Simulation summary

r2SCAN+D3(BJ) run on ZrTi3Te8 (R-3m), -1.5% uniaxial strain along [1-100] finished: mean atomic volume = 28.8 A^3/atom
evGW@r2SCAN run on Ga4NP3 (P-4m2) finished: computed energy band gap = 1.51 eV
HSE run on CdAg (R-3m) (remark: doubtful: it includes the strain energy of another functional's geometry) finished: formation energy = -0.06 eV/atom; vs observed: CdAg (Pm-3m): formation enthalpy = -10.9 kJ/mol, or -0.0564 eV/atom (298 K)
GGA-PBEsol run on PbTiO3 (P21/m), -3% biaxial strain in the (100) plane (remark: without LO-TO splitting) finished: ω_max(Γ) = 805 cm-1; vs observed: unstrained PbTiO3 (tetragonal perovskite, P4mm): highest zone-centre phonon = 626.8 cm⁻¹ (ceramic, 300 K, unpolarised Raman)
AM05+SOC run on PtAgCuAl (P42/mmc) finished: N(E) within ~0.2 eV of E_F = 0.392 states/eV per atom
PET-OMat-S (machine-learned potential) run on Lu2TaNbSe8 (C2) finished: bulk elastic modulus = 59 GPa
r²SCAN run on Fe5MoGe2 (P-4m2) finished: mean atomic volume = 13.0 A^3/atom
r²SCAN run on Sm2ZnAl (Cmmm) finished: N(E) within ~0.4 eV of E_F = 1.818 states/eV per atom, DOS spin polarization near E_F = 68.05 %, highest spin moment of any atom = 5.374 Bohr magnetons
HSE run on Y2ScPt6Pd3 (C2/m), +1.5% biaxial strain in the (010) plane finished: computed energy band gap = 0.00 eV
GGA-PBEsol run on cubic ZnS, +1% uniaxial strain along [110] finished: lowest ω_opt(Γ) (< 0 if imaginary) = 277.5 cm-1, average lattice thermal conductivity at 300 K = 40.52 W/(m K), average κ_L at 300 K (isotopically pure) = 46.48 W/(m K); vs observed: unstrained ZnS (zincblende, F-43m): thermal conductivity = 26.4 W/(m K) (273 K, natural mineral)
PET-MAD-S 1.6 (machine-learned potential) run on K2AgPO4 (I-42m) finished: mean atomic volume = 16.7 A^3/atom
DFT-LDA run on rhombohedral LaAlO3 (R-3c) finished: formation energy = -3.79 eV/atom; vs observed: formation enthalpy = -3588 kJ/mol for La2Al2O6, or -3.7185 eV/atom (298 K)
r2SCAN+D3(BJ) run on NbSi2 (Cmcm) finished: formation energy = -0.45 eV/atom; vs observed: NbSi2 (hexagonal, P6222): formation enthalpy = -138.1 kJ/mol (298 K)
rVV10 run on Ge2NiF6 (P-3) (remark: without LO-TO splitting) finished: ω_max(Γ) = 439 cm-1
r²SCAN run on NbAu (P4/mmm) finished: mean atomic volume = 17.4 A^3/atom
BEEF-vdW run on TiMoCN (P-6) finished: N(E) within ~0.4 eV of E_F = 0.458 states/eV per atom
TM run on IrRh (R-3m) finished: ρλ figure of merit for basal-plane transport = 3.579 10⁻¹⁶ Ω m², ρ × λ parallel to the c axis = 3.862 10⁻¹⁶ Ω m²
MS0 run on InWN3 (P21/m) finished: formation energy = 0.01 eV/atom
GGA-PBEsol run on BaAuF5 (P-1) finished: G_VRH = 8.44 GPa, Young's modulus (Voigt–Reuss–Hill average) = 21.33 GPa, Poisson's ratio from the Hill-averaged bulk and shear moduli = 0.263, longitudinal acoustic velocity (polycrystalline average) = 2.245 km/s, polycrystalline transverse sound velocity = 1.272 km/s, Debye temperature from elastic wave velocities = 156.4 K
DFT-LDA run on Al3GaPAsSb2 (Amm2) finished: mean atomic volume = 24.7 A^3/atom
PET-MAD-S 1.6 (machine-learned potential) run on Na2NiZnO4 (P2/m), -2.4% uniaxial strain along [100] finished: mean atomic volume = 9.9 A^3/atom
PET-OMat-S (machine-learned potential) run on Hf2RuRh (P4/mmm) finished: formation energy = -0.82 eV/atom
DFT-LDA run on In3GaS6 (R3) finished: computed energy band gap = 0.18 eV
DFT-LDA run on Ca2ScAuO6 (Fm-3m) (remark: doubtful) finished: CBM effective mass = 0.51 m0
HSE run on Cu3N (Pm-3m) finished: computed direct gap E_g,dir = 1.690 eV; vs observed: Cu3N (Pm-3m): smallest direct gap = 2.15 eV (film, deposited in pure N2 at 5.0 Pa, Tauc plot)
DFT-LDA run on B2 CoAl (Pm-3m), +3.6% shear strain between [110] and [001] (remark: without LO-TO splitting) finished: ω_max(Γ) = 380 cm-1
DFT-LDA run on LaLu2Zn (P4mm), on the lattice of LaSc2Zn finished: N(E) within ~0.2 eV of E_F = 1.010 states/eV per atom, avg. Fermi velocity v_F = 3.224 10⁵ m/s
PBEsol+DMFT run on PtRuCuAl (P42/mmc) finished: largest long-lived d-shell local moment in the paramagnetic state = 0.300 Bohr magnetons, largest instantaneous d-electron local moment = 1.449 Bohr magnetons, quasiparticle mass enhancement 1/Z = 1.232
MS-B86bl run on HgCd2ZnTe4 (I-4) finished: computed energy band gap = 0.50 eV
GGA-PBEsol run on Ta2WMoC4 (Amm2) finished: mean atomic volume = 10.8 A^3/atom
HSE run on MgBeSn2P2As2 (P1), +1% biaxial strain in the (001) plane finished: lowest ω_opt(Γ) (< 0 if imaginary) = 84.84 cm-1
DFT-LDA run on In2ScAlAs4 (R3m) finished: directionally averaged hole effective mass (harmonic mean) = 0.265 m0